## Rb$_2$NaAs [Cmcm, orthorhombic]
HSE06 results
theoretical VBM–CBM gap: 0.7 eV

## Ru$_3$Ga [P6$_3$/mmc, hexagonal]
HSE06 results
theoretical VBM–CBM gap: 0.0 eV

## Cs$_2$MnF$_2$Cl$_4$ [I4/mmm, tetragonal], (100) face, 3.4 Å thick
PBEsol results
theoretical VBM–CBM gap: 1.6 eV

## Cr$_3$Co, (001) thin film, approx. thickness: 8 Å, orientation: {110} (parent cubic basis), substitution: Fe for outermost Co
PBEsol results
remark: doubtful
theoretical VBM–CBM gap: 0.0 eV

## orthorhombic Ti$_3$Sn, (010) face, 5.2 Å thick
HSE06 results
theoretical VBM–CBM gap: 0.0 eV

## Pb3Hg3SeTe2S3 [Cm]
HSE06 results
theoretical VBM–CBM gap: 1.1 eV

## Y3Au4Ga2 [C2/m]
HSE12s results
theoretical VBM–CBM gap: 0.0 eV

## BaSnO$_2$ [Pmmn, orthorhombic]
PBEsol results
theoretical VBM–CBM gap: 1.3 eV

## LaAuO [R$\bar{3}$m, rhombohedral], (11$\bar{2}$0) face, 6.1 Å thick
HSE06 results
theoretical VBM–CBM gap: 1.3 eV

## Ni$_2$Cu [I4$_1$/amd, tetragonal], (001) face, 5.2 Å thick
HISS results
theoretical VBM–CBM gap: 0.0 eV

## V2Mo13 [P-1], (100) surface, 10.2 Å film
HSE06 results
theoretical VBM–CBM gap: 0.0 eV

## AgHg$_2$GaSeS$_3$ [Cm, monoclinic]
PBE0-1/3 results
theoretical VBM–CBM gap: 2.2 eV

## Ca$_6$PdBi$_2$ [P$\bar{6}$2m, hexagonal]
optB88-vdW results
theoretical VBM–CBM gap: 0.0 eV

## BaGa [I4/mmm, tetragonal], (100) face, 11.0 Å thick
HSE06 results
theoretical VBM–CBM gap: 0.0 eV

## MgPt$_5$Pd$_2$ [I4/mmm, tetragonal], (100) face, 5.8 Å thick
PBEsol results
theoretical VBM–CBM gap: 0.0 eV

## HfIr$_2$Zn [Fm$\bar{3}$m, cubic], (110) face, 6.6 Å thick
HSE06 results
theoretical VBM–CBM gap: 0.0 eV

## Co$_3$CuAl$_2$ [P3m1, trigonal], (11$\bar{2}$0) face, 5.2 Å thick
PBEsol results
theoretical VBM–CBM gap: 0.0 eV

## SrAg4 [I4/mmm], (100) surface, 4.3 Å film
HISS+SOC results
remark: doubtful
theoretical VBM–CBM gap: 0.2 eV

## Cd$_4$MgZnS$_6$ [P1, triclinic]
evGW0@r2SCAN results
theoretical VBM–CBM gap: 2.9 eV

## Zr$_2$Sn$_3$S$_7$Se$_3$ [Cm, monoclinic], ultrathin sheet, 2-layer slab
r2SCAN+rVV10 results
theoretical VBM–CBM gap: 1.1 eV

## Mg2Cd3STe4 [Imm2], (100) surface, 6.7 Å film
HSE06 results
theoretical VBM–CBM gap: 2.8 eV

## Zr$_3$Fe$_2$Cu [P4/mmm, tetragonal], (110) face, 8.8 Å thick
LDA results
theoretical VBM–CBM gap: 0.0 eV

## Ru4FeGa5 [P4/mmm]
PBEsol+DMFT results
theoretical VBM–CBM gap: 0.0 eV

## NaTe [Pbam, orthorhombic]
sX-LDA results
theoretical VBM–CBM gap: 0.4 eV

## Y$_4$Ag$_2$InGa [R$\bar{3}$m, rhombohedral], (11$\bar{2}$0) face, 10.2 Å thick
PBEsol results
theoretical VBM–CBM gap: 0.0 eV

## ScCuSnS3 [Cmc21], (110) surface, 3.6 Å film
HSE12 results
theoretical VBM–CBM gap: 3.0 eV

## K$_2$CdSnS$_4$ [I$\bar{4}$2m, tetragonal], (001) face, 10.1 Å thick
r2SCAN results
theoretical VBM–CBM gap: 0.5 eV
experimental value: bulk K2CdSnS4 (monoclinic): band gap = 2.2 eV

## CaTlSbCl$_6$ [P312, trigonal]
HSEsol results
theoretical VBM–CBM gap: 3.9 eV

## Sc$_4$HfN$_4$ [R$\bar{3}$m, rhombohedral], (10$\bar{1}$1) face, 5.5 Å thick
HSE06 results
theoretical VBM–CBM gap: 0.0 eV

## lithium aluminum selenide(010) surface [Pna2₁], 4.1 Å film
MGGAC results
theoretical VBM–CBM gap: 4.3 eV
experimental value: bulk LiAlSe2 (Pna21): band gap = 3.6 eV (powder, optical band gap)

## Ba$_2$CaAl$_2$P$_4$ [C2/m, monoclinic]
PBEsol+D3 results
theoretical VBM–CBM gap: 0.3 eV

## Sc3Ru3Ge2Si [P-62m], (10-10) surface, 6.0 Å film
HSE06 results
theoretical VBM–CBM gap: 0.0 eV